DFT results

We ran r2SCAN+rVV10 on P<sub>O</sub> in scheelite-type lead(II) tungstate (sublattice concentration 1/16) and found that its calculated largest gap near E<sub>F</sub> is 1.021 eV and its calculated E<sub>gap</sub> (HOMO-LUMO) is 0.586 eV. In experiments on undoped PbWO4 (I41/a), the optical gap is 3.8 eV (Urbach fit of room-temperature absorption edge).